Calculated properties

tetragonal K₂HgO₂ (I4/mmm) by MS2 -> theoretical min. direct gap 2.618 eV
rhombohedral AlGaMgO₄ (R3m), (112̄0) facet, 6.3 Å thick layer by HSEsol -> ionization potential 7.37 eV
cubic PtSnS (P2₁3), (001) facet, 6.1 Å thick layer by MACE-MPA-0+D3(BJ) (machine-learned potential) -> surface formation energy 0.80 J/m^2
RuNi (P4/mmm), (110) surface, 5.4 Å film by r2SCAN -> surface formation energy 2.80 J/m^2
orthorhombic Ga₃NAs₂ (Imm2), (100) facet, 5.7 Å thick layer by PBE -> ionization potential 5.14 eV
orthorhombic GaAlAsSb (Pmm2), point defect Ge_{Ga}, 1/8 substitution by PBEsol -> substitution energy E_sub 0.97 eV
Pt2Si3 (P63/mmc), (0001) surface, 12.0 Å film by PET-OMAD-S (machine-learned potential) -> surface formation energy 1.30 J/m^2
gamma-TiCu (P4/nmm), (001) surface, 17.5 Å film by PBE -> theoretical E_gap 0.00 eV
monoclinic InSb₃Te₆ (Cm), two-dimensional crystal, 2 ML by r²SCAN+D3(BJ) (remark: doubtful) -> electron affinity χ 4.81 eV
wurtzite AlAs (P6₃mc), (101̄0) facet, 3.5 Å thick layer by PBE -> surface formation energy 0.52 J/m^2
Hf3ZrO8 (Amm2), neutral O vacancy (site 3 of 6), 24-atom cell by PBEsol -> maximum host-atom displacement 0.115 Å
Hf₂SnS₃Se₃, point defect Te_{Se} (site 3 of 3) in a sheet, 1/9 substitution by SCAN -> ionization potential 6.03 eV
cubic Co₃NiSi₈ (Pm3̄m), point defect Cu_{Ni}, 1/4 substitution by r2SCAN -> a 5.330 Å, avg. dopant–NN distance (8 neighbors) 2.373 Å, relative change in volume per atom 0.426 %
tetragonal ScBSe₃ (I4̄m2), (100) facet, 5.4 Å thick layer by PBEsol -> WF 4.83 eV
trigonal ZrPtSe₃Te (P3m1), point defect Se_{Pt}⁰, 24-site supercell, all Δμ = 0 relative to the elemental phases by PBEsol (remark: doubtful: it includes the strain energy of another functional's geometry) -> defect formation enthalpy ΔH_f 1.47 eV
trigonal GeSiCSn (P3m1), (112̄0) facet, 3.7 Å thick layer by RPBE -> ionization potential 4.69 eV
tetragonal SnPbSeTe (P4/nmm), (100) facet, 8.8 Å thick layer by LDA -> ionization potential 4.55 eV
MgCdS2 (R-3m) by LAK (remark: doubtful: it includes the strain energy of another functional's geometry) -> E_form -1.20 eV atom⁻¹
tetragonal BaCu₂S₂ (I4/mmm), (100) facet, 3.9 Å thick layer by rSCAN (remark: doubtful: it includes the strain energy of another functional's geometry) -> surface formation energy 0.60 J/m^2
monoclinic WGeSi (C2/m), point defect Sb_{Ge}, 1/12 substitution by r²SCAN+SOC (remark: doubtful: it includes the strain energy of another functional's geometry) -> substitution energy E_sub 1.56 eV
tetragonal HfGeO₄ (I4₁/a), (001) facet, 8.0 Å thick layer by PBEsol (remark: doubtful: it includes the strain energy of another functional's geometry) -> surface formation energy 1.31 J/m^2
PtO2 (P63mc), sheet, 1 layer by MACE-MPA-0+D3(BJ) (machine-learned potential) -> E_form -0.47 eV atom⁻¹
2H-AlN, (101̄0) facet, 5.4 Å thick layer by PBEsol+D3(BJ) -> electron affinity χ 3.14 eV; vs lab value: AlN (wurtzite, P63mc): electron affinity = 1.9 eV (298 K)
NaCl-type YSb, (110) facet, 13.0 Å thick layer by PBEsol -> mean density of states in a window of roughly ±0.2 eV centred on E_F 0.261 states/eV per atom
monoclinic LiBO₂, (010) facet, 6.6 Å thick layer by r2SCAN -> theoretical E_gap 5.99 eV; vs lab value: bulk LiBO2 (P21/c): optical gap = 7.56 eV (vacuum-UV transmission cutoff)
Cu2InAlO4 (P-3m1), (11-20) surface, 6.1 Å film by PBEsol -> average nearest-neighbor distance ⟨d_NN⟩ 1.851 Å, film thickness t from the outermost nuclear positions 5.091 Å, shortest interatomic distance 1.805 Å
Ruddlesden–Popper Sr3Ti2O7 (I4/mmm), Ca substituting for Sr (12-fold site), 1 in 12 by PBEsol -> a 3.881 Å, c 20.20 Å, avg. dopant–NN distance (12 neighbors) 2.726 Å, relative change in volume per atom -0.427 %
corundum-type In₂O₃ (R3̄c) by BLYP (remark: doubtful: it includes the strain energy of another functional's geometry) -> E_form -1.52 eV atom⁻¹; vs lab value: formation enthalpy = -925.92 kJ/mol (α, 298 K)
NbWTi2O8 (Immm) by PBEsol -> E_form -2.72 eV atom⁻¹
rhombohedral CdBe₄S₃Se₂ (R3m), (112̄0) facet, 5.4 Å thick layer by HSE06 -> electron affinity χ 3.41 eV
monoclinic Sn₂SiGe₃ (Cm) by PBEsol -> mean density of states in a window of roughly ±0.4 eV centred on E_F 0.085 states/eV per atom, excess enthalpy over a mechanical mixture of Cm SnSi₂ and Cm SnGe₂ 5.025 meV atom⁻¹
rhombohedral Bi2Se3 (R-3m), sheet, 3 layers by r²SCAN+D3(BJ) -> average nearest-neighbor distance ⟨d_NN⟩ 2.896 Å, thickness d from the bottommost to the topmost atom 26.50 Å, mean spacing of neighbouring layers 9.757 Å